First-principles data

Zn3CaSeTe3 in No. 160 | mBJ | calculated smallest direct gap: 2.553 eV
M-type TaLuO4, under uniaxial strain of -1.5% in the [001] direction | r²SCAN+rVV10 | atomic volume: 11.6 A^3/atom; vs measured: unstrained TaLuO4 (P2/c): volume = 11.92 Å³/atom (diffraction)
AlCu2 in No. 139 | HSE06 | ΔE_f: -0.23 eV/atom; vs measured: AlCu2 (γ): formation enthalpy = -68.9 kJ/mol
VTaSi2P2 in No. 99 | r²SCAN | ΔE_f: -0.58 eV/atom
hexagonal diamond Si in P63/mmc, +3% shear strain between [1-100] and [0001] | HSE06 | calculated energy gap: 0.91 eV; vs measured: unstrained Si (4-layer polytype, P63/mmc): band gap = 1.2 eV (optical transmission)
SrBaSeSO8 in No. 156, (10-10) in-plane biaxial strain of -1% | r²SCAN | elastic strain energy: 0.619 meV atom⁻¹ | avg. in-plane stress (+ = tension): -0.613 GPa
AlSc2Zr in P4/mmm | r²SCAN+SOC | electronic density of states near the Fermi level (within about 0.2 eV): 0.815 states/eV per atom | mean magnitude of the group velocity on the Fermi surface: 3.095 10⁵ m/s
TiTe in No. 109, at the lattice parameters of HfTe | LDA | minimum optical phonon frequency ω_min at the Γ point (imaginary modes negative): 103.0 cm^-1
HfPbSc2O6 in No. 146 | r²SCAN | mass density: 7.290 g cm⁻³ | mean nearest-neighbor separation: 2.099 Å | lattice constant a: 5.549 Å | cell length c: 14.65 Å | mean Hf-site bond distance (CN = 6): 2.107 Å
Nb3Se2Te4 in No. 156, at 1 gigapascals | r²SCAN+rVV10 | atomic volume: 25.5 A^3/atom
NdInOSe2 in P4/nmm | PBEsol | mass density: 6.815 g cm⁻³ | mean nearest-neighbor separation: 2.493 Å | lattice constant a: 3.988 Å | cell length c: 13.27 Å | mean Nd-site bond distance (CN = 4): 2.309 Å
Au3K2CsBr6 in No. 12 | HSE06 | bulk modulus: 8 GPa
ordered Mg0.25Zn0.75O in No. 65 | PBEsol | minimum optical phonon frequency ω_min at the Γ point (imaginary modes negative): 134.0 cm^-1 | mean κ_lat (T = 300 K): 8.974 W/(m K) | mean phonon thermal conductivity κ_ph at 300 K, excluding phonon-isotope scattering: 9.069 W/(m K)
Ti3Mo2Al in P4/mmm | EAM (force field) (remark: doubtful: it relaxed to a cell whose proportions differ from the given one's by over 8%; without LO-TO splitting) | top zone-centre optical mode: 269 cm^-1
YPd2P2 in P4/mmm | PBEsol | electronic density of states near the Fermi level (within about 0.2 eV): 0.426 states/eV per atom | modulus of rigidity (Hill average): 41.62 GPa | E_VRH: 113.7 GPa | elastic modulus C11: 214.1 GPa | elastic modulus C12: 95.55 GPa | elastic modulus C13: 101.6 GPa
GaInO3 in No. 161, (0001) in-plane biaxial strain of +1.5% | PBEsol | elastic strain energy: 5.910 meV atom⁻¹ | avg. in-plane stress (+ = tension): 5.642 GPa
Ca4Bi2O in I4/mmm, +1.5% shear strain between [100] and [001] | r²SCAN+D3(BJ)-ATM | elastic strain energy: 0.522 meV atom⁻¹ | shear stress: 0.428 GPa
Pb4SnTe5 in R-3m | HSE06 | atomic volume: 34.1 A^3/atom
V2ZrC in No. 194 | r²SCAN | mass density: 6.187 g cm⁻³ | mean nearest-neighbor separation: 2.259 Å | lattice constant a: 2.949 Å | cell length c: 14.62 Å | mean V-site bond distance (CN = 3): 2.029 Å
WTa2Si6 in No. 21 | SCAN+rVV10 | electronic density of states near the Fermi level (within about 0.2 eV): 0.268 states/eV per atom
PdNaCsH2 in No. 160 | AM05 | atomic volume: 25.9 A^3/atom
VPd3 in Pm-3m, +0.75% uniaxial strain along [111] | HSE06 (remark: not the ground state; doubtful; without LO-TO splitting) | top zone-centre optical mode: 207 cm^-1
Rh3Pt in No. 65 | LDA | ΔE_f: -0.01 eV/atom
PtTiS2Se2 in No. 164, at 6 gigapascals | LDA | atomic volume: 17.0 A^3/atom